Simulation summary

compound & space group & case & functional & remark & result & measured \\
\hline
NaZrPO$_{5}$ & C2/c & +3.6% biaxial strain in the (001) plane & HSE06 & - & onset of strong absorption (10 per μm) 6.348 eV; reflectance at 589 nm 7.042 %; refractive index at 589 nm 1.722; extinction coefficient at 589 nm 0.000; refractive index at 193 nm 2.467 & - \\
InGeS$_{3}$ & P$\bar{3}$1m & - & r2SCAN+rVV10 & - & formation energy -0.62 eV/atom & - \\
TaRh & Pmma & - & HSE06 & - & volume 15.5 Å³/atom & - \\
Rb$_{2}$CdPbTe$_{4}$ & P4/nbm & - & PBEsol & - & formation energy -0.53 eV/atom & - \\
BaCuO2 & Cmmm & - & PBEsol & - & bulk modulus 103 GPa & BaCuO2 (Im-3m): bulk modulus 114 GPa \\
Fe$_{2}$NiPd & P4/nmm & - & LDA & - & density of states within about 0.2 eV of the Fermi level 0.774 states/eV per atom; spin polarisation near the Fermi level -40.26 %; largest spin moment on one atom 2.690 μB; magnetocrystalline anisotropy (positive for an easy axis) 0.049 meV/atom; magnetocrystalline anisotropy per volume (positive for an easy axis) 0.672 MJ/m³; orbital moment of the most magnetic element 0.069 μB & - \\
TaCoNi$_{2}$ & Amm2 & +3% biaxial strain in the (001) plane & TM & - & reflectance at 589 nm 61.58 %; refractive index at 589 nm 4.778; extinction coefficient at 589 nm 4.045; refractive index at 193 nm 1.106; extinction coefficient at 193 nm 2.399 & - \\
Ni$_{6}$NAsBi$_{2}$ & Fm$\bar{3}$m & - & r2SCAN & - & calculated band gap 0.00 eV & - \\
NpBr4 & I41/amd & +1.5% biaxial strain in the (100) plane & PBEsol & - & magnetic moment 0.60 μB/atom & - \\
Pd$_{4}$AuNiSn$_{4}$ & Pm & - & PBEsol & - & volume 18.3 Å³/atom & - \\
FeRh2S4 & P-1 & -1% uniaxial strain along [001] & HISS & doubtful: the result may owe much to the strain of another method's geometry & largest spin moment on one atom 1.737 μB & - \\
HfPdPb & F-43m & - & r2SCAN & - & formation energy -0.53 eV/atom & - \\
Cd$_{5}$HgSTe$_{5}$ & Pmm2 & - & r2SCAN & - & calculated band gap 0.72 eV & - \\
C$_{11}$H$_{13}$ClN$_{2}$O & P$\bar{1}$ & +0.5% uniaxial strain along [100] & HSE06+D3 & doubtful & electron effective mass 4.85 m_e & - \\
Na$_{4}$HgP$_{2}$ & R$\bar{3}$m & -0.75% uniaxial strain along [0001] & LDA & - & calculated smallest direct gap 1.026 eV & - \\
Mg4Pt2Ag & R-3m & - & r2SCAN & - & density of states within about 0.2 eV of the Fermi level 0.337 states/eV per atom & - \\
C12H12Cl4N2Ni & P-1 & - & r2SCAN+rVV10 & - & electron effective mass 1.04 m_e & - \\
Nb$_{2}$Ir$_{3}$Ru$_{3}$ & P$\bar{3}$m1 & - & vdW-DF-C09 & - & calculated band gap 0.00 eV & - \\
Zr$_{6}$InSi & P$\bar{6}$m2 & - & PBEsol & - & density of states within about 0.2 eV of the Fermi level 0.652 states/eV per atom & - \\
NaLiTa$_{2}$S$_{4}$ & P$\bar{3}$m1 & - & r2SCAN & - & elastic constant C13 38.97 GPa; elastic constant C33 147.4 GPa; elastic constant C44 49.08 GPa; Poisson's ratio (Hill average) 0.222; longitudinal speed of sound in a polycrystal 5.146 km/s; transverse speed of sound in a polycrystal 3.077 km/s & - \\
Ta$_{4}$Au & I4/m & - & SevenNet-0 (machine-learned potential) & doubtful: it relaxed to a cell whose proportions differ from the given one's by over 8%; without LO-TO splitting & highest zone-center phonon 127 cm-1 & - \\
Rb2WBr6 & Fm-3m & - & HSE06 & - & volume 33.4 Å³/atom & volume 32.06 Å³/atom (diffraction) \\
Pd3PtTe6 & R3m & - & LDA & doubtful: it includes the strain energy of another functional's geometry & formation energy -0.29 eV/atom & - \\
Ca$_{3}$PSb & Pmmn & - & DD-r2SCANH & - & calculated smallest direct gap 1.498 eV; median energy of the optical transitions 4.068 eV & - \\
Hg$_{7}$O$_{3}$Cl$_{2}$ & Pbcm & - & PBEsol & - & volume 22.1 Å³/atom & volume 22.09 Å³/atom (diffraction) \\
TiCuB & P$\bar{3}$m1 & - & r2SCAN & - & density of states within about 0.2 eV of the Fermi level 0.434 states/eV per atom & - \\
La$_{12}$AlSn$_{3}$ & P4/mmm & - & PBEsol & - & density of states within about 0.4 eV of the Fermi level 1.164 states/eV per atom & - \\
Ga$_{2}$In$_{4}$As$_{3}$Sb$_{3}$ & P3m1 & - & r2SCAN & - & elastic constant C44 23.88 GPa; Poisson's ratio (Hill average) 0.271; Vickers hardness (empirical estimate) 4.101 GPa; longitudinal speed of sound in a polycrystal 3.973 km/s; transverse speed of sound in a polycrystal 2.225 km/s; elastic Debye temperature 237.3 K & - \\
HfSnPt$_{2}$S$_{8}$ & P2/m & +1% biaxial strain in the (001) plane & LDA & - & density of states within about 0.4 eV of the Fermi level 0.216 states/eV per atom & - \\
MgCdZnSe$_{2}$S & P1 & P1 order with 50% unlike pairs & PBEsol & - & volume 24.3 Å³/atom & - \\
BaSrIn$_{2}$P$_{2}$ & P$\bar{3}$m1 & on the lattice of BaSrAg2P2 & LDA & - & calculated band gap 0.00 eV & - \\
La8Cu2Ag & C2/m & -2.4% biaxial strain in the (010) plane & r2SCAN & - & density of states within about 0.4 eV of the Fermi level 0.987 states/eV per atom; energy relative to the unstrained cell 7.189 meV/atom; mean in-plane stress, positive in tension -1.496 GPa & - \\